Measurements on Li1 O4 Rb2 V1 (Cmc21) find a volume of 17.05 Å³/atom (diffraction). According to PBE+U, orthorhombic Li1 O4 Rb2 V1 (space group No. 36) has an average volume per atom of 17.9 A^3/atom.
According to GFN1-xTB (tight binding), tetragonal ordered Zr0.25Ti0.75O2 (space group No. 115) has an average volume per atom of 11.0 A^3/atom.
According to PBE, HfSnO4 (space group Cmmm) (+3% biaxial strain in the (001) plane) has an average volume per atom of 13.3 A^3/atom.
According to MACE-MPA-0 (machine-learned potential), hexagonal Mo1 N2 V1 (space group No. 194) (under biaxial strain of -1.6% in the (0001) plane) has an average volume per atom of 9.2 A^3/atom.
At the rVV10 level, monoclinic Ge4 S1 Se2 Te1 (space group No. 6) (Pm site ordering, fraction of unlike pairs = 22%) shows an average volume per atom of 25.6 A^3/atom.
At the PBE level, monoclinic Al2 Ga1 N4 Sc1 (space group No. 6) (under biaxial strain of +0.8% in the (001) plane) shows an average volume per atom of 12.0 A^3/atom.
In experiments on unstrained Te (P3121), the volume is 33.94 Å³/atom (diffraction). According to PBE, cubic tellurium (space group No. 221) (under biaxial strain of -1% in the (001) plane) has an average volume per atom of 32.2 A^3/atom.
According to GFN1-xTB (tight binding), MoTiS4 (space group P-3m1) (remark: doubtful: it relaxed to a cell whose proportions differ from the given one's by over 8%) has an average volume per atom of 17.6 A^3/atom.
Experiment gives Pd (Fm-3m) a volume of 14.71 Å³/atom (diffraction). According to PBE, hcp Pd (space group P63/mmc) has an average volume per atom of 15.4 A^3/atom.
In the lab, AlTaO4 (C2/m) shows a volume of 11.73 Å³/atom (diffraction). At the WC level, orthorhombic aluminum tantalate (space group No. 65) shows an average volume per atom of 10.4 A^3/atom.
Experiment gives Pb4 Pt1 (P4/nbm) a volume of 26.55 Å³/atom (diffraction). At the PBE level, tetragonal Pb4 Pt1 (space group No. 125) shows an average volume per atom of 28.2 A^3/atom.
According to MACE-MPA-0 (machine-learned potential), hexagonal Co6 Ge1 Si1 Sn1 (space group No. 174) has an average volume per atom of 12.7 A^3/atom.
Experiment gives CaO (Fm-3m) a volume of 13.97 Å³/atom (293 K, diffraction). At the rigid-ion Morse (force field) level, rock-salt CaO (space group Fm-3m) shows an average volume per atom of 13.6 A^3/atom.
According to SevenNet-0+D3(BJ) (machine-learned potential), rhombohedral ordered In0.5Ga0.5S (space group No. 160) has an average volume per atom of 23.6 A^3/atom.
At the SevenNet-l3i5 (machine-learned potential) level, HfZrSi2O8 (space group C222) shows an average volume per atom of 11.7 A^3/atom.
According to SevenNet-0 (machine-learned potential), rhombohedral Mg1 Mn1 S2 (space group No. 160) (remark: not the ground state) has an average volume per atom of 22.6 A^3/atom.
At the SevenNet-0+D3(BJ) (machine-learned potential) level, trigonal Al2 Lu1 O6 Y1 (space group No. 164) shows an average volume per atom of 11.5 A^3/atom.
According to LAK, rhombohedral C3 N1 Zr4 (space group No. 166) (under biaxial strain of +1.6% in the (10-10) plane) has an average volume per atom of 13.5 A^3/atom.
As measured, MoO3 (Pnma) has a volume of 12.69 Å³/atom (diffraction). According to rev-vdW-DF2, alpha-MoO3 (space group Pnma) has an average volume per atom of 12.8 A^3/atom.
According to LDA, monoclinic Ni2 Pd1 Ru1 Si4 (space group No. 6) has an average volume per atom of 12.6 A^3/atom.
According to PBE, tetragonal Ni1 W1 (space group No. 123) (under biaxial strain of -2.4% in the (001) plane) has an average volume per atom of 13.2 A^3/atom.
At the rev-vdW-DF2 level, MnPSe3 (space group R-3) (at 8 GPa) shows an average volume per atom of 19.2 A^3/atom.
At the PBE level, rhombohedral Ag2 S6 Sn1 W1 (space group No. 146) shows an average volume per atom of 21.2 A^3/atom.
Experiment gives AuIn2 (Fm-3m) a volume of 22.91 Å³/atom (diffraction). At the LDA level, fluorite-type AuIn2 shows an average volume per atom of 22.6 A^3/atom.
Experiment gives TiO2 (I41/amd) a volume of 12.01 Å³/atom (diffraction). At the vdW-DF-C09 level, anatase TiO2 (space group I41/amd) shows an average volume per atom of 11.4 A^3/atom.
Experimentally, BaSnO3 (Pm-3m) has a volume of 13.87 Å³/atom (diffraction). At the r²SCAN level, tetragonal barium stannate (space group No. 87) shows an average volume per atom of 16.9 A^3/atom.
At the PET-OMat-S (machine-learned potential) level, trigonal Al5 B1 N8 Y2 (space group No. 156) (under 6 GPa) shows an average volume per atom of 11.4 A^3/atom.
According to PBEsol, rhombohedral Cd1 Mg1 S1 Se1 (space group No. 160) has an average volume per atom of 25.2 A^3/atom.
In experiments on Cl6 Fe1 K3 Na1 (R-3c), the volume is 26.34 Å³/atom (293 K, diffraction). At the r²SCAN level, rhombohedral Cl6 Fe1 K3 Na1 (space group No. 166) shows an average volume per atom of 28.8 A^3/atom.
In the lab, GaP (F-43m) shows a volume of 20.24 Å³/atom (diffraction). According to PBEsol, wurtzite GaP (space group P63mc) has an average volume per atom of 20.6 A^3/atom.
According to r²SCAN, cubic Ti1 V2 (space group No. 227) (uniaxially strained by -0.75% along [111]) has an average volume per atom of 14.9 A^3/atom.
At the MACE-MPA-0+D3(BJ) (machine-learned potential) level, orthorhombic ordered W0.5Mo0.5Se2 (space group No. 59) (uniaxially strained by +0.5% along [010]) shows an average volume per atom of 20.7 A^3/atom.